Calculated properties

ScGaO3 (space group R32) by HSE06 → computed smallest direct gap 5.745 eV
trigonal Mg2HgS2Se (space group No. 156), on the lattice of Cd2HgS2Se by LDA → computed smallest direct gap 0.547 eV
tellurium monoiodide, 2D form, +1.5% biaxial strain in its plane by PBEsol → computed smallest direct gap 0.785 eV
cubic AlGe2TaO6 (space group No. 225) by PBE0@PBE → computed smallest direct gap 3.821 eV
orthorhombic indium tantalate (space group No. 65), +1% biaxial strain in the (100) plane by r²SCAN → computed smallest direct gap 2.916 eV
tetragonal ordered Sc0.5Ga0.5N (space group No. 123) by HSE06 → computed smallest direct gap 1.486 eV
Ruddlesden-Popper Ba2ZrO4 (space group I4/mmm) by GW (G₀W₀@PBE) → computed smallest direct gap 4.807 eV
corderoite (Hg3S2Cl2) (space group No. 199), at 1 GPa by PBE → computed smallest direct gap 1.980 eV [expt.: Hg3S2Cl2 (I213) at ambient pressure: optical gap 3.2 eV]
Cd2PbSSe2 (space group I-4m2), on the lattice of Cd2HgSSe2 by r²SCAN → computed smallest direct gap 1.436 eV
monoclinic ordered Ga0.75Al0.25N (space group No. 6), -2.25% biaxial strain in the (001) plane by HSE06@PBE → computed smallest direct gap 3.661 eV [expt.: Ga0.75Al0.25N (alloy, P63mc): band gap 3.95 eV (film, 106 nm, 300 K, spectroscopic ellipsometry)]
MoSeTe (space group P3m1), +0.75% biaxial strain in the (0001) plane by HSE06@PBE (remark: doubtful: the step to a band edge, which was taken from another method's bands, may not hold here) → computed smallest direct gap 0.735 eV
monoclinic ordered Sn0.5Ge0.5Se0.5Te0.5 (space group No. 6) by GW (G₀W₀@PBE) → computed smallest direct gap 0.825 eV
trigonal PbSn2SSe2 (space group No. 164) by PBEsol (remark: doubtful: the gap is so narrow that the bands may be crossed or inverted) → computed smallest direct gap 0.016 eV
rhombohedral PbSrNF (space group No. 160) by HSE06@PBE → computed smallest direct gap 2.375 eV
14H-silicon carbide, +3% biaxial strain in the (0001) plane, other dimensions held by PBE → computed smallest direct gap 2.871 eV [expt.: unstrained SiC (3C, F-43m): smallest direct gap 6.0 eV (298 K)]
trigonal ordered Mg0.375Hg0.625S0.875Se0.125 (space group No. 156) by LAK → computed smallest direct gap 0.534 eV
orthorhombic ordered Mg0.375Cd0.25Zn0.375Te (space group No. 35) by PBE+D3(BJ) → computed smallest direct gap 1.418 eV
Pb6Zn2S3Se5 (space group Pm), on the lattice of Pb6Cd2S3Se5 by HSE06@PBE → computed smallest direct gap 0.895 eV
cubic double perovskite Ba2CaMoO6 by r²SCAN → computed smallest direct gap 2.541 eV
tetragonal ordered CsCl0.5Br0.5 (space group No. 99) by PBE → computed smallest direct gap 4.433 eV
cubic Li3SrAlTe4 (space group No. 215) by PBE0 → computed smallest direct gap 2.922 eV
rhombohedral Cd2TiGeO6 (space group No. 146), +2% biaxial strain in the (0001) plane by AM05 → computed smallest direct gap 2.327 eV
InGa2AlO6 (space group R3) by PBE0@PBE → computed smallest direct gap 4.862 eV
monoclinic ordered Rb0.5Na0.5HO (space group No. 6), +1% biaxial strain in the (001) plane by PBE0 → computed smallest direct gap 4.855 eV